DFT results

Compound	Symmetry	Case	Functional	Remark	Theoretical bandgap energy [eV]	measured
intermetallic Hf₅In₂	C2/m, monoclinic	-	DFT-HSE06	-	0.00	-
In₃GaSe₄ (indium gallium selenide)	Cm, monoclinic	-	HSE06+D3(BJ)	-	1.25	-
RbCo₃O₆ (rubidium cobalt oxide)	C2/m, monoclinic	(0 1 0) facet, 12.6 Å thick film	DFT-HSE06	-	0.00	-
intermetallic Mn₂FeGa	-	(110)-oriented film, roughly 8 Å in thickness, outermost Ga sites occupied by Sn	DFT-HSE06	-	0.00	-
ThPt₂Si₂ (thorium platinum silicide)	Fmmm, orthorhombic	-	MS0	-	0.00	-
(11-20)-oriented intermetallic SrGa₅ surface	P6/mmm, hexagonal	11.4 Å thick film	HSEsol	-	0.00	-
CaSc4Ni5	P4/mmm	(110) surface, 9.0 Å film	DFT-r2SCAN	-	0.00	-
K₄AuCuP₂ (potassium gold copper phosphide)	C2/m, monoclinic	-	DD-RSH-CAM	-	2.13	-
(1 0 0)-oriented CaPd₂SiP surface	I4mm, tetragonal	6.2 Å thick film	DFT-r2SCAN	-	0.00	-
Cs₂YbBr₄ (cesium ytterbium bromide)	I4/mmm, tetragonal	-	DFT-HSE06	4f levels left out	5.48	-
CaNbB₄ (calcium niobium boride)	-	(11-20)-oriented film, roughly 8 angstroms thick	HISS	-	0.00	-
Ba₅Bi₂O₂ (barium bismuth oxide)	C2/m, monoclinic	(0 0 1) facet, 15.5 Å thick film	DFT-r2SCAN	-	1.10	-
hexagonal Li3Sb	P63/mmc	-	PBEsol+D3(BJ)	-	1.13	band gap = 1.0 eV (hexagonal, n-type)
CdSnO₃ (cadmium tin oxide)	R3c, rhombohedral	(11-20) facet, 11.1 Å thick film	GAM	-	0.90	bulk CdSnO3 (Pnma): band gap = 3.0 eV (powder)
(0 1 0)-oriented Cu₂HgGeSSe₃ surface	Cm, monoclinic	12.1 Å thick film	DFT-r2SCAN	-	0.57	-
(1 0 0)-oriented intermetallic MgY₄In₃ surface	I4/mmm, tetragonal	5.2 Å thick film	DFT-r2SCAN	-	0.00	-
Se	-	(001)-oriented film, roughly 11 Å in thickness, outermost Se sites occupied by S	HSE12s	-	0.00	-
HfNiGe₂ (hafnium nickel germanide)	P4/nmm, tetragonal	(1 0 0) facet, 5.7 Å thick film	SOGGA	-	0.00	-
intermetallic Hf₃Rh₂PdAl₃	P-62m, hexagonal	-	DFT-r2SCAN	-	0.00	-
AgCuAl2Te4	I-42m	(100) surface, 15.2 Å film	DFT-PBEsol	-	0.50	-
intermetallic Y₃Rh₂In	P4/mmm, tetragonal	-	DFT-HSE06	-	0.00	-
(10-10)-oriented intermetallic PdNiSn₂ surface	P-3m1, trigonal	13.9 Å thick film	HSE12s	-	0.00	-
(1 0 0)-oriented intermetallic PtPd₃ surface	I4/mmm, tetragonal	3.9 Å thick film	DFT-r2SCAN	-	0.00	-
Ru₃WNi₂Cu₂Al₈	Fmmm, orthorhombic	-	DFT-HSE06	-	0.00	-
(3 1 1)-oriented L12 Fe₃Ge surface	-	5.4 Å thick film	DFT-r2SCAN	-	0.00	-
(1 1 1)-oriented intermetallic Ir₃Rh surface	Pm-3m, cubic	17.6 Å thick film	DFT-r2SCAN	-	0.00	-
intermetallic BaMg₂Au	-	(001)-oriented film, approximately 13 Å thick, indexed in the ordered unit cell, with Cd on the outermost Mg sites	SG4	-	0.00	-
Ag2ZnSiS2Te2	Fmm2	-	M06-SX	-	0.76	-
Cs2ThI6	P-3m1	(0001) surface, 6.8 Å film	HISS	-	4.57	-
MgC₂ (magnesium carbide)	P4₂/mnm, tetragonal	(1 0 0) facet, 7.8 Å thick film	HISS	-	4.28	-
MgCuP (magnesium copper phosphide)	P6₃mc, hexagonal	(11-20) facet, 5.9 Å thick film	DFT-r2SCAN	doubtful: the cells may differ in a second way, such as a distortion that only some of them made, so their differences needn't come from the stated change	1.48	-
Zr₂AlSi₂ (zirconium aluminum silicide)	-	(100)-oriented film, film thickness ~8 Å, plane indexed on the ordered lattice	MS-PBEl	-	0.00	-